With r²SCAN, we obtain for KLuAg₈Sb₄ (space group #12) (at 4.5 GPa) an electronic density of states near the Fermi level (within about 0.4 eV) of 0.166 states/eV per atom. Calculations on tin carbide (space group #225) with PW91 yield an E_form of 1.32 eV/atom. Calculations on half-Heusler TiPdSn with PET-MAD-S 1.6 (machine-learned potential) yield a G_VRH of 51.91 GPa, a modulus of elasticity (Hill average) of 136.0 GPa, a c11 of 175.5 GPa, a c12 of 91.37 GPa, a c44 of 59.75 GPa and a νH of 0.310. With GGA-PBEsol, we obtain for NaMo₂O₄ (space group #227) (remark: not the ground state) an average volume per atom of 12.2 A^3/atom. Calculations on CuGaSeTe (space group P4/mmm) with GGA-PBE (remark: doubtful) yield a softest optical mode frequency at q = 0 (negative if unstable) of -32.83 cm⁻¹. Calculations on LiAgB₂C₂ (space group #164) with GGA-PBEsol yield an E_form of 0.02 eV/atom. Calculations on ordered In₀.₈Ga₀.₂Sb (space group #160) with GGA-PBEsol yield a lattice constant a of 4.555 Å, a unit-cell parameter c of 55.81 Å, a volumetric mass density of 5.653 g cm⁻³ and a mean distance to the closest neighbouring atom of 2.769 Å. Calculations on ordered Hf₀.₂₅Zr₀.₅Ti₀.₂₅Si (space group #6) with r²SCAN yield an average volume per atom of 16.8 A^3/atom. Calculations on titanium orthosilicate (space group #65) with PBE+U (remark: without LO-TO splitting) yield a highest-frequency Γ mode without LO–TO splitting of 824 cm⁻¹. With non-SCC DFTB (tight binding), we obtain for β-silicon carbide an average volume per atom of 10.5 A^3/atom. As measured, it has a volume of 10.35 Å³/atom (diffraction). With r²SCAN, we obtain for famatinite (Cu₃SbS₄) (+1% biaxial strain in the (001) plane) an electronic density of states near the Fermi level (within about 0.2 eV) of 0.152 states/eV per atom, an energy relative to the unstrained structure of 0.955 meV/atom and a mean in-plane stress σ∥ (positive = tensile) of 0.806 GPa. With r²SCAN, we obtain for LiCoF₄ (space group #14) a magnetic moment of 0.00 Bohr magnetons per atom. Calculations on HfSiO4 (space group F-43m) (-0.75% biaxial strain in the (001) plane) with GGA-PBE yield a softest optical mode frequency at q = 0 (negative if unstable) of 30.46 cm⁻¹, a mean electronic dielectric constant ε∞ of 2.233, an orientationally averaged refractive index in the long-wavelength limit of 1.494 and a refractive index difference ne − no of 0.010. As measured, unstrained HfSiO4 (phase not stated) has an electronic permittivity of 3.8. Calculations on ordered Si₀.₂₅Ge₀.₇₅O₂ (space group #71) (-1% biaxial strain in the (001) plane) with GGA-PBE (remark: doubtful) yield a direction-averaged hole mass mh (harmonic mean) of 1.345 m_e. Calculations on TiSSe (space group P3m1) with GGA-PBE yield an electronic density of states near the Fermi level (within about 0.4 eV) of 0.286 states/eV per atom. Calculations on an isolated sheet of hafnium nitride iodide (-1% biaxial strain in its plane) with optB88-vdW yield a CBM depth below vacuum of 4.24 eV. With GGA-PBEsol, we obtain for MoCrSi2 (space group P21) an electronic density of states near the Fermi level (within about 0.2 eV) of 0.889 states/eV per atom. Calculations on Cd₃Cu₃P₄ (space group #111) with PET-OMat-S (machine-learned potential) yield an average volume per atom of 19.7 A^3/atom. Calculations on rock-salt YbSe (space group Fm-3m) (+1% biaxial strain in the (001) plane) with GGA-PBEsol yield an εs of 12.3. Calculations on GaNbC₂ (space group #186) (+3% biaxial strain in the (11-20) plane, other dimensions held) with GGA-PBEsol (remark: doubtful) yield an energy relative to the unstrained structure of 23.21 meV/atom. With GGA-PBE, we obtain for RbLaS₂ (space group #166) (+1% biaxial strain in the (0001) plane) (remark: without LO-TO splitting) a highest-frequency Γ mode without LO–TO splitting of 229 cm⁻¹. Calculations on Si2GeO6 (space group C222) with SevenNet-l3i5 (machine-learned potential) yield an average volume per atom of 14.9 A^3/atom. Calculations on SrAg₂ZrSe₄ (space group #35) (on the lattice of SrAg2ZrTe4) with GGA-PBE yield a theoretical direct gap Eg,dir of 1.883 eV. With PET-MAD-S 1.6 (machine-learned potential), we obtain for Hf₂TiGeO₈ (space group #3) an average volume per atom of 12.4 A^3/atom. With LDA (VWN), we obtain for Ni₂TlAl (space group #123) an electronic density of states near the Fermi level (within about 0.2 eV) of 0.477 states/eV per atom and a Fermi-surface average of vF of 6.520 10⁵ m/s. Calculations on MnFe₅ (space group #10) (-0.5% biaxial strain in the (010) plane) with PET-OMat-S (machine-learned potential) yield an energy relative to the unstrained structure of 0.570 meV/atom and a mean in-plane stress σ∥ (positive = tensile) of -1.641 GPa. Calculations on ordered In₀.₅Ga₁.₅O₃ (space group #148) (R-3 order with 50% unlike pairs) with PBE+D3(BJ) (remark: doubtful: it includes the strain energy of another functional's geometry) yield an E_form of -1.79 eV/atom. With GGA-PBEsol, we obtain for L12 Ni₃Ge (at 2 GPa) (remark: without LO-TO splitting) a highest-frequency Γ mode without LO–TO splitting of 303 cm⁻¹. With GGA-PBEsol, we obtain for InB2Sb2As (space group Imm2) (remark: without LO-TO splitting) a highest-frequency Γ mode without LO–TO splitting of 593 cm⁻¹. Calculations on γ-nickel with MEAM (force field) yield a G_VRH of 93.11 GPa, a modulus of elasticity (Hill average) of 239.7 GPa, a c11 of 261.7 GPa, a c12 of 151.1 GPa and a c44 of 132.0 GPa. Experimentally, it has a shear modulus of 77 GPa, a Young's modulus of 199.5 GPa (fcc), a C11 of 250.8 GPa (single crystal, 298 K), a C12 of 147.3 GPa (single crystal, 293 K, adiabatic) and a C44 of 124.2 GPa (single crystal, 300 K). Calculations on Ni₂AuGe (space group #225) (at 3 GPa) with GGA-PBEsol yield an electronic density of states near the Fermi level (within about 0.2 eV) of 0.554 states/eV per atom and a Fermi-surface average of vF of 6.053 10⁵ m/s. Calculations on gamma-magnesium silver antimonide (+2.4% biaxial strain in the (001) plane, other dimensions held) with GGA-PBEsol yield a theoretical band gap Eg of 0.00 eV. In experiments on unstrained MgAgSb (I-4c2), the band gap is 0.16 eV (estimate from experiment).